Calculated properties

Crystal	Space group	System	expt.	Theory	Result
K23In(CN2)12	Cm	-	-	B3LYP	theoretical electronic band gap Eg with SOC included 4.29 eV; ρ 2.19 g/cm^3
(01-12) Mo5Ga surface	No. 164	-	-	r2SCAN	electron work function 4.69 eV
orthorhombic germanium monosulfide	No. 62	temperature: 300, carriers: holes, doping: 19	hole mobility = 90 cm²/(V s) (orthorhombic)	AMSET in r²SCAN with spin-orbit coupling	p-type carrier mobility at room temperature computed with AMSET 31 cm² V⁻¹ s⁻¹; AMSET-predicted Seebeck coefficient α at nh = 10¹⁹ cm⁻³ and T = 300 K 300 uV/K; AMSET-calculated p-type power factor maximized over carrier concentration at room temperature 9.7 μW/(cm K²)
niobium diselenide (NbSe2)	No. 6	-	-	r²SCAN+rVV10	maximum local magnetic moment 0.36 Bohr magnetons; magnetisation μ0M 0.00 T; magnitude of the spin polarization at the Fermi level 0.00 %
Hg2BeBr2Cl2	No. 5	-	-	r²SCAN+rVV10	bulk modulus 18 GPa
K2MoTeF12	No. 1	-	-	r²SCAN+rVV10	bulk modulus 23 GPa
HgCd3In8Se16	No. 111	-	-	r²SCAN+rVV10	ρ 5.64 g/cm^3; E_compound − E_competing phases 4 meV/atom; cohesive energy (E_coh) 3.14 eV atom⁻¹
ZrMo3O8	No. 164	-	-	r2SCAN	net magnetization 0.00 Bohr magnetons per atom
RbLaGeSeS3	No. 4	-	-	r²SCAN+rVV10	weighted surface energy of the Wulff shape 0.36 J/m²; ΔEf (5 nm particle) -1.419 eV atom⁻¹
SbAsO4	No. 11	-	volume = 14.65 Å³/atom (diffraction)	r²SCAN+D4	average volume per atom 14.8 A^3/atom
RbKAgSeCl	No. 129	-	-	r²SCAN+rVV10	ρ 3.89 g/cm^3; E_compound − E_competing phases 44 meV/atom; cohesive energy (E_coh) 3.13 eV atom⁻¹
Mn8TaSi7N16	No. 82	-	-	r2SCAN	formation energy from the elements -0.99 eV atom⁻¹